{"compound": "HoPd₂Ge₂", "space_group": "I4/mmm", "experiment": "volume = 17.78 Å³/atom (diffraction)", "method": "PBE", "V/N [Å3/atom]": 18.5}
{"compound": "CaPb(CN2)2", "space_group": "R-3m", "method": "DD-RSH-CAM with spin-orbit coupling", "theoretical VBM–CBM gap [eV]": 3.79}